Simulation summary

| crystal | space group | system | expt. | functional | remark | result |
|---|---|---|---|---|---|---|
| Sc2SiSe | R-3m | (11-20) slab, d_slab = 11.3 Å | - | MS-B86bl | doubtful: it includes the strain energy of another functional's geometry | surface energy 1.23 J m-2 |
| BaCu2HfSe4 | I222 | - | - | PET-OMat-S (machine-learned potential) | - | formation energy from the elements -0.99 eV atom⁻¹ |
| MgCu2SnTe4 | P-42m | neutral Va_Sn, 32-atom supercell | - | r2SCAN | - | mean outward relaxation of the nearest neighbours around the defect -0.099 Å; largest displacement of a host atom 0.154 Å |
| K2NiF4-type Ca2SiO4 | - | (100) slab, d_slab = 5.3 Å | - | r²SCAN+D3(BJ) | - | surface energy 1.67 J m-2 |
| MgMn5O8 | I-4m2 | - | - | HSE06 | not the ground state | calculated width of the largest electronic gap close to E_F 2.250 eV; calculated HOMO-LUMO gap 2.250 eV; maximum site-projected spin moment 4.518 μB |
| MgRh3In2 | P-3m1 | (10-10) slab, d_slab = 7.7 Å | - | r2SCAN | - | work function φ 4.35 eV |
| V7Ru5 | Cmmm | (010) slab, d_slab = 12.6 Å | - | r2SCAN | - | mean distance to the closest neighbouring atom 2.512 Å; film thickness (nucleus to nucleus) 10.59 Å; shortest interatomic distance 2.427 Å |
| PtSbSe | Pmn21 | (100) surface, 10.2 Å film | - | HSE06 | - | calculated energy band gap 0.00 eV |
| ScCo2 | Fd-3m | neutral Va_Sc, 24-atom simulation cell, Sc-rich chemical potentials | - | MACE-MPA-0 (machine-learned potential) | - | energy of formation 2.52 eV |
| Mg2SiO4 | P-3m1 | Ga_Mg (site 1 of 2), on 1 of 12 sublattice sites | - | GAM | - | total spin moment per cell 1 μB; maximum site-projected spin moment 0.472 μB |
| Zr2Mo3Si4 | P21/c | - | - | r2SCAN | - | length of lattice vector a 6.700 Å; cell length b 6.739 Å; lattice constant c 6.594 Å; volumetric mass density 6.882 g/cm^3; mean distance to the closest neighbouring atom 2.540 Å; β (conventional cell) 109.2 deg |
| Cd4SnSe5 | I4/mmm | - | - | PET-MAD-S 1.6 (machine-learned potential) | - | B_0 60 GPa |
| Ca3SnSe4 | - | (110) surface slab, roughly 12 Å in thickness, a {100} face of the cubic parent, outermost calcium substituted with zinc | - | HSE06 | - | calculated minimum direct band gap 0.935 eV |
| HfTiPd | Pnma | - | - | r²SCAN+rVV10 | - | formation energy from the elements -0.40 eV atom⁻¹ |
| Sr2Ir3CuGa4 | P-4m2 | - | - | AM05 | doubtful: it includes the strain energy of another functional's geometry | formation energy from the elements -0.43 eV atom⁻¹ |
| Ca2LaY | P4mm | - | - | PBEsol | - | elastic constant C13 20.16 GPa; elastic constant C33 34.87 GPa; elastic constant C44 19.19 GPa; Voigt-Reuss-Hill Poisson ratio ν_VRH 0.267; speed of sound (longitudinal, polycrystalline) 3.496 km s⁻¹; polycrystalline shear wave velocity 1.970 km s⁻¹ |
| Co3NiCu2 | P-6m2 | (11-20) slab, d_slab = 7.4 Å | - | HSE06 | - | magnetization M 1.08 Bohr magnetons per atom |
| Ta2O5 | Cmmm | - | Ta2O5 (Amm2): band gap = 4.0 eV (powder, diffuse reflectance) | DD-r²SCANH | - | calculated width of the largest electronic gap close to E_F 4.360 eV; calculated HOMO-LUMO gap 4.360 eV |
| chalcopyrite ZnSiP2 | I-42d | Sc_Zn, on 1 of 8 sublattice sites | - | PBEsol | doubtful: the moment doesn't fit the electron count, so bands are partly filled on this k-mesh | total spin moment per cell 0.654 μB; maximum site-projected spin moment 0.197 μB |
| BaSr4Ca8 | C2/m | - | - | HSE12 | - | calculated energy band gap 0.00 eV |
| SrCaIr3Rh | R3m | - | - | OFR2 | - | density of electronic states g(E) within roughly 0.4 eV on either side of the Fermi level 0.975 states/eV per atom; mixing enthalpy with respect to R-3m Sr2Ir3Rh and R-3m Ca2Ir3Rh 11.42 meV atom⁻¹ |
| layered perovskite Sr2RuO4 | I4/mmm | (001) surface, 19.0 Å film | - | vdW-DF-cx | - | density of electronic states g(E) within roughly 0.2 eV on either side of the Fermi level 0.511 states/eV per atom |
| BaScAsO5 | C2/c | neutral Ba_i, 32-atom supercell, referenced to the pure elements | - | r²SCAN+D3(BJ)-ATM | - | energy of formation 0.60 eV |
| BiSbGe2O7 | C2 | - | - | SG4 | - | electron effective mass 0.49 m0 |
| CsRbAs3 | Fmmm | - | - | PET-MAD-S 1.6 (machine-learned potential) | - | formation energy from the elements -0.57 eV atom⁻¹ |
| Y3AgGa12 | P4/mmm | neutral Ag_Y (site 1 of 2), 32-atom supercell | - | r2SCAN | - | density of electronic states g(E) within roughly 0.4 eV on either side of the Fermi level 0.345 states/eV per atom |
| NaAuO2 | Cmcm | (100) surface, 9.0 Å film | - | PBEsol | - | conduction band minimum below the vacuum level 3.95 eV |
| H3SBr | R3m | neutral Va_S, 35-atom supercell, referenced to the pure elements | - | MS2 | doubtful: it includes the strain energy of another functional's geometry | energy of formation 1.23 eV |
| Sr2Cu | I4/mmm | - | - | PBEsol | - | formation energy from the elements 0.06 eV atom⁻¹ |
| Sr2Rh4ZnSn3 | P-4m2 | neutral Zn_Sn (4-fold site), 30-atom supercell, referenced to the pure elements | - | MACE-MPA-0 (machine-learned potential) | - | energy of formation 0.59 eV |
| 4H-BaCrO3 | P63/mmc | - | - | PBEsol+DMFT | not the ground state | maximum PM-phase persistent d-shell moment 1.742 μB; maximum equal-time d-shell moment 2.316 μB |
| K2CdCl4 | C2/m | - | - | r²SCAN-L | - | electron effective mass 0.48 m0 |